Formula, Symmetry, Case, Functional, Remark, Result, measured
Ga7P2As4Sb, R3m, -, HSE06, -, calculated smallest direct gap 0.514 eV, -
Cs3AuGe4, Pmmn, -, HSE06, -, calculated smallest direct gap 1.496 eV, -
LuAgO2, P63/mmc, +2.25% shear strain between [0001] and [1-100], DD-RSH-CAM, -, calculated smallest direct gap 4.955 eV, -
SrO, P63/mmc, -, LDA, -, calculated smallest direct gap 3.185 eV, "SrO (NaCl structure, Fm-3m): smallest direct gap = 5.79 eV (2 K, at X)"
SbGaO3, Cm, -, r2SCAN, -, calculated smallest direct gap 3.533 eV, -
CuPS3, P42/mnm, -, WC, -, calculated smallest direct gap 1.294 eV, "band gap = 2.2 eV (298 K, UV-vis diffuse reflectance)"
Pb3Zn2CdS3Se3, Cm, -, r2SCAN, -, calculated smallest direct gap 1.621 eV, -
C6H4ClNO, P21, (100) plane strained biaxially by +2%, HSE06+D3(BJ), -, calculated smallest direct gap 2.233 eV, -
Cd2Zn2SSeTe2, Amm2, (001) plane strained biaxially by -1.6%, HSE06@PBE, -, calculated smallest direct gap 1.286 eV, -
C2N2Se, Cmce, -, rVV10, -, calculated smallest direct gap 3.412 eV, -
Sn2PtPdS6, Cm, -, rev-vdW-DF2, -, calculated smallest direct gap 1.144 eV, -
InGa7Te3Se5, P3m1, "+3% biaxial strain in the (0001) plane, other dimensions held", HSE06+D3, -, calculated smallest direct gap 0.748 eV; strain energy per atom 14.27 meV/atom; average in-plane stress (tensile positive) 2.703 GPa, -
Ga2SrP2, P63/mmc, keeping the SrAl2P2 lattice, TM, -, calculated smallest direct gap 0.753 eV, -
GaGeTe3, P-31m, -, HSE06, -, calculated smallest direct gap 0.761 eV, -
PbCaRb2Br6, Fm-3m, keeping the Cs2CaPbBr6 lattice, HSE06, -, calculated smallest direct gap 4.641 eV; hole conductivity effective mass (directional harmonic mean) 1.210 m0, -
HgCdS2, P21/m, -, rev-vdW-DF2, -, calculated smallest direct gap 0.568 eV, -
K4Na2SbBi, P-6m2, uniaxial strain ε = -1.2% along [1-100], GW (G0W0@HSE06), -, calculated smallest direct gap 0.893 eV, -
C6F6, P21/c, -, r2SCAN+D3(BJ)-ATM, -, calculated smallest direct gap 3.773 eV, -
Ti2GaCuO6, R3, "(10-10) in-plane biaxial strain of -3.6%, no out-of-plane cell relaxation", HSE06, -, calculated smallest direct gap 2.105 eV, -
Mg2Hg3Te5, I-4m2, +1.6% biaxial strain in the (001) plane, mBJ, -, calculated smallest direct gap 0.992 eV, -
Ga2Al2In2Te5Se, Cm, -, HSE06+D3, -, calculated smallest direct gap 1.762 eV, -
ULi4O5, I4/m, (001) plane strained biaxially by +2.25%, DD-r2SCANH, -, calculated smallest direct gap 5.111 eV, -
Bi4SSeTe4, R3m, -, HSE06, -, calculated smallest direct gap 0.492 eV, -
AlInAuCuTe4, I-4, -, HISS, -, calculated smallest direct gap 1.177 eV, -
SnAl4SiTe2, I-4, -, r2SCAN, -, calculated smallest direct gap 1.272 eV, -
Ir5Ta4P5, I-4, -, PBE0-1/3, -, calculated smallest direct gap 2.905 eV, -
Zn4P6N12O, I-43m, -, HSE06, -, calculated smallest direct gap 4.670 eV, -
Ga3InBP5, R3m, (11-20) plane strained biaxially by -2.25%, evGW0@r2SCAN, doubtful: the result may owe much to the strain of another method's geometry, calculated smallest direct gap 0.854 eV, -
MoWS3Te, -, two-dimensional structure, HSE06@PBE, -, calculated smallest direct gap 1.865 eV, -
C6H18N8O6S2, P-1, -, HSEsol, -, calculated smallest direct gap 4.254 eV, -
TaAuAgLiTe4, P222, -, PBEsol, -, calculated smallest direct gap 1.064 eV, -
SnSc6Te10, R-3m, +1.5% biaxial strain in the (0001) plane, HSE06+D3, -, calculated smallest direct gap 1.367 eV; strain energy per atom 3.369 meV/atom; average in-plane stress (tensile positive) 1.190 GPa, -